DFT results

La2NiZnO6 (R-3, No. 148)
functional: PBEsol
remark: without LO-TO splitting
top zone-centre optical mode: 645 1/cm

HfSiO4 (F-43m, No. 216)
functional: RPBE
mean atomic volume: 23.8 Å3/atom
measured: HfSiO4 (I41/amd): volume 10.73 Å³/atom (diffraction)